Computed values

When Tl2S5 (P212121) is measured, the volume is 25.97 Å³/atom (diffraction). DFT-r2SCAN gives Tl₂S₅ (space group C2/m) a volume of 24.7 Å³/atom.
PET-OMat-S (machine-learned potential) predicts that Ga₂AgMnTe₄ (space group I-42m) (remark: without LO-TO splitting) has a highest zone-center phonon of 196 cm-1.